Simulation summary

| crystal | space group | system | method | remark | result | experiment |
|---|---|---|---|---|---|---|
| Nb3Rh | Fm-3m | - | MS2 | - | E_f -0.24 eV per atom | - |
| zinc-blende GaAs | F-43m, no. 216 | under biaxial strain of -1% in the (110) plane | ωB97X | - | calculated minimum direct energy gap 5.575 eV | unstrained GaAs (F-43m): band gap 1.4 eV (300 K) |
| monoclinic AuBiO2 | P21/m, no. 11 | - | AM05 | - | average volume per atom 17.3 A^3/atom | - |
| orthorhombic K2MgH3F | Immm, no. 71 | pressure: 4.5 GPa | r²SCAN+D4 | - | lowest zone-center optical phonon frequency (negative if imaginary) 127.3 cm^-1; relative permittivity ε_r (electronic contribution, averaged over directions) 2.694; mean long-wavelength refractive index 1.641 | - |
| Re2CoSn3 | Cmmm | - | SevenNet-0 (machine-learned potential) | - | bulk modulus 128 GPa | - |
| rhombohedral LaAlO3 | - | under biaxial strain of -4.5% in the (0001) plane | SG4 | - | average volume per atom 10.0 A^3/atom | unstrained LaAlO3 (R-3c): volume 11.05 Å³/atom (diffraction) |
| cubic GeP2 | Pa-3, no. 205 | - | r²SCAN | - | mass per unit volume 4.207 g/cm3; mean distance to the closest neighbouring atom 2.256 Å; a-axis length 5.967 Å; mean first-shell distance at the P site 2.123 Å | - |
| tetragonal Y2NiAuC | P4/mmm, no. 123 | - | GGA-PBEsol | without LO-TO splitting | ω_max(Γ) 795 cm^-1 | - |